Formula & Space group & System & Method & Remark & Result & experiment \\
\hline
orthorhombic Hf2PtSi2 & Immm, No. 71 & - & SevenNet-0 (machine-learned potential) & - & bulk modulus 182 GPa & - \\
tetragonal BaLaCuS4 & I4mm, No. 107 & - & PBEsol & - & volume 21.5 Å³ per atom & - \\
tetragonal Ti5CuAl4 & P4/mmm, No. 123 & - & PET-OMat-S (machine-learned potential) & - & shear modulus (Hill average) 55.01 GPa; Young's modulus (Hill average) 141.6 GPa; elastic constant C11 165.3 GPa; elastic constant C12 73.11 GPa; elastic constant C13 94.86 GPa; elastic constant C33 143.2 GPa & - \\
tetragonal Ru2RhAl3 & P4/mmm, No. 123 & - & r2SCAN & - & energy of formation -0.89 eV per atom & - \\
hexagonal CaCuAl & P-6m2, No. 187 & - & PBEsol & - & volume 20.7 Å³ per atom & - \\
orthorhombic Zr4CN3 & Cmmm, No. 65 & - & r2SCAN & - & density 7.061 g/cm³; mean distance to the nearest neighbour 2.300 Å; lattice constant a 6.535 Å; lattice constant b 9.235 Å; lattice constant c 3.265 Å; mean distance from the Zr site to its 6 nearest neighbours 2.309 Å & - \\
orthorhombic Sn3Si2Ge & Imm2, No. 44 & - & LDA & - & transverse speed of sound in a polycrystal 2.869 km/s; elastic Debye temperature 318.7 K & - \\
monoclinic CuGaSeS & Cc, No. 9 & - & r2SCAN & - & mean electron mass 0.13 electron masses & - \\
trigonal SrMg2P2 & P-3m1, No. 164 & - & r2SCAN & without LO-TO splitting & top optical phonon 312 cm⁻¹ & - \\
monoclinic Ba2LaZrO6 & C2/m, No. 12 & [010] axis strained uniaxially by -0.8% & HSE06 & - & volume 16.7 Å³ per atom & - \\
Hg2SiTe4 & I-42m & - & r2SCAN & without LO-TO splitting & top optical phonon 354 cm⁻¹ & - \\
rhombohedral ordered Ba0.25Ca0.75Ge2 & R32, No. 155 & - & HSE06 & - & calculated band gap 0.00 eV & - \\
Pb2CdSn2S5 & R-3m & +1.5% biaxial strain in the (0001) plane & r2SCAN & - & strain normal to the (0001) plane -1.578 % & - \\
monoclinic SrSnP & P21/m, No. 11 & - & r2SCAN & doubtful & density of states within about 0.4 eV of the Fermi level 0.346 states/eV per atom & - \\
orthorhombic Rh2Ir & Immm, No. 71 & - & r2SCAN-L & - & density of states within about 0.2 eV of the Fermi level 1.140 states/eV per atom; mean Fermi velocity 4.834 10⁵ m/s & - \\
triclinic ZnCdAl2I8 & P1, No. 1 & - & rVV10 & without LO-TO splitting & top optical phonon 359 cm⁻¹ & - \\
orthorhombic Ti5Ga & Cmmm, No. 65 & - & AM05 & - & volume 16.2 Å³ per atom & - \\
orthorhombic HfTi2O & Cmmm, No. 65 & - & HSE06 & - & density of states within about 0.2 eV of the Fermi level 0.384 states/eV per atom; mean Fermi velocity 4.258 10⁵ m/s; shear modulus (Hill average) 115.7 GPa; Young's modulus (Hill average) 281.5 GPa; Poisson's ratio (Hill average) 0.216; longitudinal speed of sound in a polycrystal 6.190 km/s & - \\
infinite-layer LaNiO2 & - & -3% isotropic strain within the (100) plane & r2SCAN & doubtful; without LO-TO splitting & top optical phonon 646 cm⁻¹ & - \\
orthorhombic LaSc2In2N5 & Imm2, No. 44 & - & BLYP & doubtful: it includes the strain energy of another functional's geometry & energy of formation -0.96 eV per atom & - \\
tetragonal MgPbHg2S4 & I-42m, No. 121 & - & LDA & - & mean electron mass 0.38 electron masses & - \\
orthorhombic KCuO & Cmcm, No. 63 & - & HSE03 & - & bulk modulus 27 GPa & - \\
cubic WCo2 & Fd-3m, No. 227 & with the lattice vectors of TaCo2 & r2SCAN & - & density of states within about 0.2 eV of the Fermi level 0.885 states/eV per atom; spin polarisation near the Fermi level -28.25 %; largest spin moment on one atom 1.981 μB & - \\
monoclinic Mg2BeS3 & Cc, No. 9 & - & HSE06 & - & calculated smallest direct gap 4.604 eV & - \\
orthorhombic Ba2CdF6 & Immm, No. 71 & - & r2SCAN & - & energy of formation -3.57 eV per atom & - \\
orthorhombic Hf2GeTiO8 & Cmmm, No. 65 & - & PBEsol & - & lowest optical phonon at the zone centre (negative if imaginary) -71.86 cm⁻¹ & - \\
L12 Ni3Sn & - & - & r2SCAN & - & lattice constant a 3.688 Å; density 9.757 g/cm³; mean distance to the nearest neighbour 2.608 Å; mean distance from Ni to its 12 nearest neighbours 2.608 Å & a = 3.734 Å (single crystal, single-crystal X-ray diffraction) \\
cubic Cs2NaRhF6 & Fm-3m, No. 225 & (001) in-plane biaxial strain of +4.5%, no out-of-plane cell relaxation & PBEsol+DMFT & - & largest lasting moment of a d shell in the paramagnet 0.033 μB; largest instantaneous moment of a d shell 0.788 μB & - \\
Pd2Si & Immm & - & r2SCAN-L & - & density of states within about 0.2 eV of the Fermi level 0.330 states/eV per atom; mean Fermi velocity 8.369 10⁵ m/s & - \\
HfRu2In & Fm-3m & - & PBEsol & - & lowest optical phonon at the zone centre (negative if imaginary) 145.9 cm⁻¹; electron-phonon coupling constant λ 0.468; electrons' mean free path at 300 K 3.790 nm & - \\
monoclinic K2GeBr4 & C2/m, No. 12 & - & PBEsol & - & volume 31.0 Å³ per atom & - \\
monoclinic Mn3ZnS2Te2 & Pm, No. 6 & +2.4% shear deformation between [001] and [010] & MACE-MPA-0 (machine-learned potential) & - & highest zone-centre vibration of the computed cell 278.8 cm⁻¹ & - \\